Simulation summary

| Crystal | Space group | Case | Functional | Remark | Average volume per atom [Å³/atom] | expt. |
|---|---|---|---|---|---|---|
| OsIr₃ | Cmmm, no. 65 | - | GGA-PBEsol | - | 14.0 | - |
| Nb₃Te | Pm3̄n, no. 223 | - | r²SCAN | - | 18.3 | - |
| Zr₂SiGeO₈ | I4̄m2, no. 119 | - | r2SCAN+D3(BJ)-ATM | - | 11.3 | - |
| defect chalcopyrite MnGa₂S₄ | - | +1.5% biaxial strain in the (001) plane | r2SCAN+rVV10 | - | 21.7 | unstrained MnGa2S4 (C2/c): volume = 20.77 Å³/atom (diffraction) |
| MgCdSi₂P₄ | I4̄, no. 82 | - | r²SCAN | - | 21.0 | - |
| Ag₃PS₄ | Pmn2₁, no. 31 | +1.5% biaxial strain in the (001) plane | HISS | - | 22.2 | unstrained Ag3PS4 (Pmn21): volume = 21.32 Å³/atom (diffraction) |
| wurtzite CdS | P63mc | +2% uniaxial strain along [0001] | r2SCAN+D3(BJ) | - | 25.1 | unstrained CdS (P63mc): volume = 25.12 Å³/atom (diffraction) |
| Li₂GeO₃ | P2₁2₁2₁, no. 19 | - | SevenNet-0 (machine-learned potential) | - | 11.5 | Li2GeO3 (Cmc21): volume = 10.66 Å³/atom (diffraction) |
| CuAuS₄Cl₂ | C2, no. 5 | - | LDA | - | 21.0 | - |
| GeS₂ | Ibam, no. 72 | - | r2SCAN+D3(BJ) | - | 25.7 | GeS2 (I-42d): volume = 22.88 Å³/atom (diffraction) |
| NbOI3 | C2/m | - | rVV10 | - | 31.3 | - |
| BaSrAgBi | F-43m | at 4 GPa | LC-ωPBE+SOC | - | 31.2 | - |
| InGaAt6 | C2 | - | r2SCAN+D3(BJ) | - | 41.2 | - |
| InGa₅P₅Sb | P3m1, no. 156 | - | PET-OMat-S (machine-learned potential) | - | 23.2 | - |
| PtPdSe4 | P21/c | +4.5% biaxial strain in the (001) plane | optB88-vdW | doubtful: it relaxed to a cell whose proportions differ from the given one's by over 8% | 21.3 | - |
| Cd₂Zn₃Te₅ | I4̄m2, no. 119 | - | r2SCAN+rVV10 | - | 30.6 | - |
| GaAlAsSb | P3m1, no. 156 | at 2 GPa | LDA | - | 24.3 | - |
| TaNbCr₄ | I4̄m2, no. 119 | - | HSE12s | - | 13.4 | - |
| LuInOS | Cmme, no. 67 | - | SevenNet-0 (machine-learned potential) | - | 18.4 | - |
| Pd3Pt5Ag | Imm2 | - | HSE12s | - | 15.2 | - |
| B2 RuAl | - | -4.5% uniaxial strain along [111] | CHGNet 0.3.0 (machine-learned potential) | - | 13.3 | unstrained RuAl (Pm-3m): volume = 13.39 Å³/atom (diffraction) |
| CaZrN₂ | P4/nmm, no. 129 | - | r²SCAN | - | 16.1 | - |
| Mg4ZnCd3In4 | P-43m | - | LDA | - | 22.8 | - |
| SrCuAlSi₂ | I4̄m2, no. 119 | - | MACE-MPA-0 (machine-learned potential) | - | 18.5 | - |